DFT results

hybrid DFT (HSE06) predicts that Pb substituting for Mg in Mg2Au9Ag (space group P4/mmm) (1 in 4) has an average DOS within approximately ±0.4 eV of the Fermi level of 0.258 states/eV per atom.
hybrid DFT (HSE06) gives a (100) slab of ZrMoN (space group P4/nmm) (8.0 Å thick) an average DOS within approximately ±0.2 eV of the Fermi level of 0.463 states/eV per atom.
hybrid DFT (HSE06) predicts that Bi substituting for Ge in Ti5Ge3 (space group P-31m) (1 in 18) has an average DOS within approximately ±0.4 eV of the Fermi level of 0.444 states/eV per atom.
HSE12 gives a (100) slab of HfNb2Sn (space group P2_1/m) (12.7 Å thick) an average DOS within approximately ±0.2 eV of the Fermi level of 0.608 states/eV per atom.
TM gives a (11-20) slab of YGaN2 (space group P3m1) (5.3 Å thick) (remark: doubtful: the cell isn't fully relaxed) an E_vac − E_CBM of 2.69 eV.
PBEsol+DMFT gives V4In2CN (space group P-3m1) a largest screened d-shell local moment in the paramagnetic phase of 0.291 Bohr magnetons and a max. instantaneous d moment of 1.873 Bohr magnetons.
GAM predicts that a (010) slab of Co2Pt2Cu (space group Imm2) (7.2 Å thick) has a total magnetic moment per atom of 0.89 μB per atom.
DFT-PBEsol gives the (100) surface of V8Cr (space group I4/mmm) (4.4 Å film) a surface energy of 2.79 J/m².
hybrid DFT (HSE06) gives Ca2Au4SO7 (space group C2) (far pair) a shortest S–S distance of 4.409 Å.
PET-MAD-S 1.6 (machine-learned potential) predicts that ordered Hf0.25Zr0.5Ti0.25N (space group C2/m) has a volume per atom of 11.4 Å3/atom.
DFT (LDA) predicts that S substituting for As in KLi2As (space group R-3m) (1 in 16) (remark: doubtful) has a net spin magnetic moment per cell of 0.007 Bohr magnetons and a largest local magnetic moment (spin contribution) of 0.000 Bohr magnetons.
MS-PBEl predicts that a neutral Au-on-Sn antisite (4-fold site) in Pd6AuSn12 (space group R-3) (38-atom cell) has an average DOS within approximately ±0.4 eV of the Fermi level of 0.435 states/eV per atom.
DFT (r2SCAN) predicts that substitutional tungsten on the strontium site (W_Sr) (12-fold site) in Ruddlesden–Popper Sr3Ti2O7 (space group I4/mmm) (on 1 of 12 sublattice sites) has a substitution energy E_sub of 8.81 eV.
hybrid DFT (HSE06) predicts that K2YSbTe4 (space group P2/m) has a computed largest Eg near the Fermi energy of 1.697 eV and a computed highest occupied to lowest unoccupied eigenvalue gap of 1.697 eV.
vdW-DF3-opt2 predicts that substitutional tellurium on the phosphorus site (Te_P) in CaIrNiP2 (space group I-4m2) (on 1 of 10 sublattice sites) (remark: doubtful: it includes the strain energy of another functional's geometry) has a substitution energy E_sub of 1.29 eV.
DFT (r2SCAN) predicts that ordered Ga2P0.5Sb0.5Bi (space group P-42m) has an average DOS within approximately ±0.4 eV of the Fermi level of 0.062 states/eV per atom, a polycrystalline shear modulus in the Voigt-Reuss-Hill approximation of 32.10 GPa, an isotropic Young's modulus in the Voigt–Reuss–Hill (VRH) scheme of 80.12 GPa, a mixing energy relative to Ga4PBi3 and Ga4PSb3 in the P-43m structure of 4.576 meV/atom, a Voigt-Reuss-Hill Poisson ratio ν_VRH of 0.248 and a polycrystalline P-wave velocity of 3.893 km s⁻¹.
r2SCAN+D3(BJ) gives ordered Hf0.8Zr0.2Se1.6Te0.4 (space group Cm) an E_f of -1.44 eV/atom.
DFT (r2SCAN) predicts that MgCd2Sc6In3 (space group C2/m) has a volume per atom of 22.2 Å3/atom.
LAK predicts that CuGaSnSiO6 (space group R3) (remark: doubtful: it includes the strain energy of another functional's geometry) has an E_f of -1.95 eV/atom.
HSE12 gives a neutral rubidium self-interstitial (Rb_i) in Rb2CdSn (space group Cmcm) (periodic cell with 32 atoms) a computed largest Eg near the Fermi energy of 0.370 eV and a largest local magnetic moment (spin contribution) of 0.015 Bohr magnetons.
SOGGA gives PuB2C (space group R-3m) an E_f of -0.47 eV/atom.
Experimentally, Fe2B (I4/mcm) has an ordered moment of 1.9 μB (tetragonal CuAl2-type, for Fe). DFT-PBEsol gives Fe2B (space group I4/mcm) an average DOS within approximately ±0.4 eV of the Fermi level of 0.874 states/eV per atom, a DOS spin polarization near EF of -4.77 % and a largest local magnetic moment (spin contribution) of 1.694 Bohr magnetons.
hybrid DFT (HSE06) predicts that MoCrAs4 (space group Cm) has an E_f of -0.06 eV/atom.
DFT (r2SCAN) gives ordered In0.8Al0.2P0.2Sb0.8 (space group Imm2) a volume per atom of 31.8 Å3/atom.